Calculated properties

Crystal & Space group & System & Functional & Result & observed \\
\hline
trigonal MgHgZnTe3 & P3m1 & - & DFT (PBEsol) & lattice parameter a 4.486 Å; lattice parameter c 10.97 Å & - \\
low cristobalite (SiO2) & - & - & DFT (PBE) & lattice parameter a 5.075 Å; lattice parameter c 7.075 Å; theoretical density 2.190 g/cc; mean nearest-neighbour distance 1.636 Å; closest atom–atom distance 1.636 Å & a = 4.973, c = 6.926 Å (diffraction), density 2.3 g/cm³ (cristobalite, listed as specific gravity) \\
rhombohedral Cd3ZnS2Se2 & R3m & Cl-on-S substitution (Cl(S)) (next to 4 Cd), 25% Cl & DFT (PBEsol) & lattice parameter a 4.139 Å; lattice parameter c 41.75 Å; average distance from the dopant site to its 4 nearest neighbors 2.766 Å; volume change per atom 3.246 % & - \\
monoclinic Bi2Sb2SeTe5 & Pm & - & r2SCAN+D3(BJ) & lattice parameter a 7.459 Å; length of lattice vector b 4.304 Å; lattice parameter c 10.55 Å; theoretical density 6.938 g/cc; mean nearest-neighbour distance 2.945 Å; ∠(a, c) of the conventional cell 103.2 degrees & - \\
monoclinic As2S3 & C2/m & - & r2SCAN+D3(BJ) & lattice parameter a 13.38 Å; length of lattice vector b 3.552 Å; lattice parameter c 9.185 Å & - \\
trigonal ordered Zr0.5Ti0.5S2 & P-3m1 & - & PBE+D3(BJ) & lattice parameter a 3.510 Å; lattice parameter c 11.22 Å & - \\
tetragonal Ta5Ge3 & I4/mcm & - & DFT (r2SCAN) & lattice parameter a 6.630 Å; lattice parameter c 12.03 Å & a = 6.6, c = 12.01 Å (α, tetragonal) \\
NbCrC & P4/nmm & - & DFT (PBEsol) & lattice parameter a 3.097 Å; lattice parameter c 7.088 Å; theoretical density 7.666 g/cc; mean nearest-neighbour distance 2.021 Å; closest atom–atom distance 1.941 Å & - \\
orthorhombic TiCoCuAl & Pmm2 & - & DFT (r2SCAN) & lattice parameter a 2.655 Å; length of lattice vector b 3.859 Å; lattice parameter c 5.060 Å; theoretical density 6.321 g/cc; mean nearest-neighbour distance 2.406 Å; closest atom–atom distance 2.352 Å & - \\
orthorhombic ordered Ge0.5Si0.5O2 & C2221 & - & DFT (PBEsol) & lattice parameter a 7.076 Å; length of lattice vector b 7.080 Å; lattice parameter c 7.013 Å; theoretical density 3.114 g/cc; mean nearest-neighbour distance 1.649 Å; closest atom–atom distance 1.630 Å & - \\
TiSi & - & (100) thin film, about 10 Å thick & DFT (PBE) & lattice parameter a 3.650 Å; length of lattice vector b 5.011 Å; mean nearest-neighbour distance 2.464 Å; distance between the outermost atomic planes 8.146 Å & - \\
In4AlAs5 & R3m & - & DFT (PBE) & lattice parameter a 4.313 Å; lattice parameter c 52.80 Å & - \\
trigonal ordered Hf0.5Zr0.5S2 & P-3m1 & P-on-S substitution (P(S)) (next to 3 Hf), under +1.5% of biaxial strain in the (0001) plane, 1 in 16 & PBE+D3(BJ) & lattice parameter a 3.670 Å; lattice parameter c 11.24 Å; average distance from the dopant site to its 3 nearest neighbors 2.575 Å; volume change per atom -1.354 % & - \\
trigonal Au2ZnSiO4 & P-3m1 & N-on-O substitution (N(O)) (3-fold site), 25% N & PBE+D3(BJ) & lattice parameter a 2.912 Å; lattice parameter c 12.35 Å; average distance from the dopant site to its 3 nearest neighbors 1.853 Å; volume change per atom -9.747 % & - \\
ordered GaSe0.5S0.5 & - & ultrathin sheet & DFT (PBE) & lattice parameter a 3.731 Å; length of lattice vector b 6.462 Å; mean nearest-neighbour distance 2.437 Å; distance between the outermost atomic planes 4.751 Å; average distance from Ga to its 4 nearest neighbors 2.447 Å & - \\
trigonal ZrTe2 & P-3m1 & I-on-Te substitution (I(Te)), under +1% of biaxial strain in the (0001) plane, 25% I & PBE+D3(BJ) & lattice parameter a 3.904 Å; lattice parameter c 6.682 Å; average distance from the dopant site to its 3 nearest neighbors 2.966 Å; volume change per atom 2.524 % & - \\